compound, symmetry, lab value, method, mean atomic volume [A^3/atom]
tetragonal MgZrN2, "I41/amd, tetragonal", -, HSE06, 11.3
tetragonal lithium cyanamide, "I4/mmm, tetragonal", volume = 11.78 Å³/atom (diffraction), r2SCAN+rVV10, 11.5